Simulation summary

1. B19 IrW: PBEsol mean atomic volume 15 Å³/atom [observed: volume = 14.78 Å³/atom (diffraction)]
2. Ba4PtP (P2/m): SG4 density of states within about 0.2 eV of the Fermi energy 0.674 states/eV per atom
3. Ca₂Sr₂Sb₂Te (I4/mmm): BEEF-vdW ΔH_f -1.0 eV atom⁻¹
4. GaInHf₄N₂ (P6̄m2): PET-OMat-S (machine-learned potential) (remark: without LO-TO splitting) highest phonon wavenumber at q = 0 (without LO–TO splitting) 524 1/cm
5. Ca2WSeO8 (P2/c), +2.25% uniaxial strain along [100]: HSE06 mean atomic volume 13 Å³/atom
6. BiYSr₂O₂Te₃ (Cm), -2.4% (001) biaxial strain: PBEsol conduction-band effective mass 0.54 m0
7. Ba2CrNbO6 (Fm-3m): WC (remark: not the ground state) conduction-band effective mass 0.55 m0
8. Mn₂SeTe (Pmmn), in the unit cell of Cd₂SeTe: WC density of states within about 0.2 eV of the Fermi energy 0.377 states/eV per atom, spin polarization around the Fermi energy 14.21 %, largest on-site spin moment 4.285 μB
9. Ga₅P₂AsSb₂ (I4̄m2): r2SCAN v_t (polycrystal) 2.908 km/s, Debye temperature Θ_D from the average sound velocity 333.0 K
10. C3H6N8O (P21/c): r2SCANh theoretical electronic band gap 4.2 eV
11. CuFeHf₄P₂ (Pm), under uniaxial strain of +3% in the [001] direction: PBEsol density of states within about 0.2 eV of the Fermi energy 0.614 states/eV per atom, energy difference ΔE with respect to the unstrained lattice 7.298 meV/atom, σ_uniaxial (tensile > 0) 5.249 GPa
12. GaZnU (P6₃/mmc): r2SCAN density of states within about 0.2 eV of the Fermi energy 0.765 states/eV per atom, spin polarization around the Fermi energy 27.01 %, largest on-site spin moment 2.466 μB
13. Hg₃CdS₄ (Pmm2): Stillinger-Weber (force field) mean atomic volume 25 Å³/atom
14. Zn₂Cu₄SiGeS₈ (C2): rSCAN theoretical electronic band gap 1.3 eV
15. Ga₄Ag₃PdSrBa (I2₁2₁2₁), under uniaxial strain of +1.5% in the [001] direction: r2SCAN+D3(BJ)-ATM density of states within about 0.4 eV of the Fermi energy 0.509 states/eV per atom
16. TiZn2Al5 (C2/m), +1% biaxial strain in the (010) plane: HSEsol mean atomic volume 16 Å³/atom
17. Ni₃PdZr₃P₄ (Pm): PBEsol density of states within about 0.4 eV of the Fermi energy 0.367 states/eV per atom
18. CdLi₄N₂ (C2/m): HSE06+BSE median of the energy distribution of optical transitions 4.173 eV
19. C₁₆H₂₂Br₆F₂N₂Sn (P1̄): HSE06+D3 mean atomic volume 13 Å³/atom [observed: volume = 12.91 Å³/atom (296 K, diffraction)]
20. Mg₄Au₃ (I4/mmm): PET-OMat-S (machine-learned potential) bulk modulus B 63 GPa
21. Al₂Ga₂NP₃ (Cm), +2% (100) biaxial strain: r2SCAN theoretical electronic band gap 0.9 eV
22. PdCo₄Fe₃ (Pm), +0.75% (001) biaxial strain: PBEsol density of states within about 0.2 eV of the Fermi energy 0.880 states/eV per atom, spin polarization around the Fermi energy -64.61 %, largest on-site spin moment 2.652 μB, energy difference ΔE with respect to the unstrained lattice 0.670 meV/atom, average in-plane stress (σ_xx + σ_yy)/2 (tensile > 0) 1.123 GPa
23. Al₆NbTa (Cmmm): LDA theoretical electronic band gap 0.0 eV
24. SnMoV₂ (Ama2), -1.5% (010) biaxial strain: BEEF-vdW (remark: doubtful: the average over energy may be far from the value at the Fermi level itself, and can even change the other way) density of states within about 0.2 eV of the Fermi energy 0.656 states/eV per atom